## B2 CdAu in Pm-3m
PET-MAD-S 1.6 (machine-learned potential) results
bulk modulus B0: 100 GPa

## ScN in F-43m, fixed InN cell
PBEsol results
mean nearest-neighbour (NN) spacing: 2.160 Å
average Sc-site bond length (4 nearest neighbors): 2.160 Å

## Ba3TaTi2O9 in P4/mmm, at 9 GPa
PBEsol results
volume per atom: 12.4 Å³/atom

## GaSe, sheet, +2.4% biaxial strain in its plane
AM05 results
ionization energy: 5.67 eV

## hcp Mg in P6_3/mmc, under an applied pressure of 4 GPa
RPBE+D3 results
electronic DOS in a window of about ±0.2 eV centered on the Fermi energy: 0.400 states/eV per atom

## ScNbZr2F6 in Amm2
rVV10 results
E_f: -2.56 eV per atom

## Cu2TlS2 in I4/mmm
revPBE results
electronic DOS in a window of about ±0.2 eV centered on the Fermi energy: 0.715 states/eV per atom

## Ti6BSi2 in P-62m, shear strain of +4.5% between the [1-100] and [0001] directions
PBE results
electronic density of states at the Fermi level N(EF): 0.621 states/eV per atom
strain energy per atom: 10.95 meV per atom
tangential stress: 5.277 GPa

## BiSbSe3 in R3m, uniaxial strain ε = -1.5% along [11-20]
MACE-MPA-0+D3(BJ) (machine-learned potential) results
volume per atom: 27.2 Å³/atom

## SnSi2 in I4/mmm, -0.75% biaxial strain in the (110) plane
GFN1-xTB (tight binding) results
strain energy per atom: 0.867 meV per atom
average in-plane stress (σxx + σyy)/2 (tensile > 0): -1.547 GPa

## Co4SiGe in P-6m2
PBE results
E_f: -0.22 eV per atom

## HfNCl in R-3m, +1% biaxial strain parallel to (0001)
r2SCANh results
calculated lowest direct bandgap: 3.533 eV
lab value: unstrained HfNCl (R-3m): smallest direct gap = 4.0 eV (powder, optical spectroscopy)

## BiP3Se2Te4 in Imm2, under an applied pressure of 6 GPa
PET-OMAD-S (machine-learned potential) results
volume per atom: 22.5 Å³/atom

## H3InO3 in P2_1/c
PBE+D3(BJ) results
density: 4.115 g/cm3
mean nearest-neighbour (NN) spacing: 1.161 Å
a: 4.845 Å
cell length b: 9.852 Å
length of lattice vector c: 5.698 Å
angle between the a and c axes of the conventional cell: 100.2 deg
lab value: H3InO3 (Im-3): density = 4.4 g/cm³

## MgAl3B8 in Pmmm, +1.2% biaxial strain parallel to (001)
PBEsol results
electronic DOS in a window of about ±0.4 eV centered on the Fermi energy: 0.109 states/eV per atom
strain energy per atom: 3.703 meV per atom
average in-plane stress (σxx + σyy)/2 (tensile > 0): 5.612 GPa

## Hf2ZrTiO8 in Pm
PBEsol results
shortest Hf–neighbor distance in the first coordination shell: 2.040 Å
maximum first-shell bond length around hafnium: 2.295 Å

## Ta5VN6 in P-6
rSCAN results
electronic DOS in a window of about ±0.4 eV centered on the Fermi energy: 0.157 states/eV per atom

## CuAlTi2O6 in R3
MACE-MPA-0+D3(BJ) (machine-learned potential) results
E_f: -2.73 eV per atom

## Sr2NCl in R-3m, +2% biaxial strain parallel to (0001)
CHGNet 0.3.0+D3(BJ) (machine-learned potential) results
minimum optical phonon frequency ω_min at the Γ point (imaginary modes negative): 78.43 cm-1

## K2TaNbO6 in Pm, -1.5% biaxial strain parallel to (001)
PET-MAD-S 1.6 (machine-learned potential) results
minimum optical phonon frequency ω_min at the Γ point (imaginary modes negative): 74.83 cm-1

## Si5Ge3 in P-43m, uniaxial strain ε = -1.5% along [110]
PBEsol results
density: 3.556 g/cm3
mean nearest-neighbour (NN) spacing: 2.370 Å
shortest Ge–neighbor distance in the first coordination shell: 2.390 Å
maximum first-shell bond length around germanium: 2.401 Å
mean lateral strain ε_lat: 0.317 %

## Hf2ZrNbO8 in I-42m
MACE-MPA-0 (machine-learned potential) results
stiffness matrix element C11: 405.8 GPa
stiffness matrix element C12: 144.0 GPa
stiffness matrix element C13: 102.4 GPa
stiffness matrix element C33: 320.3 GPa
stiffness matrix element C44: 2.00 GPa

## W2MoO9 in Cmmm, under an applied pressure of 2.5 GPa
PBE results
maximum first-shell bond length around tungsten: 1.914 Å
volumetric strain: -1.428 %

## rock-salt PbS
r2SCAN results
modulus of rigidity (Hill average): 32.35 GPa
E_Hill: 81.86 GPa
stiffness matrix element C11: 138.9 GPa
stiffness matrix element C12: 17.67 GPa
stiffness matrix element C44: 20.66 GPa
lab value: shear modulus = 31.9 GPa (galena, single crystal, 298 K), Young's modulus = 84 GPa (cubic, polycrystal, 293 K, isotropic average from single-crystal data), C11 = 127 GPa (rock salt, 300 K), C12 = 29.8 GPa (cubic), C44 = 25 GPa (single crystal)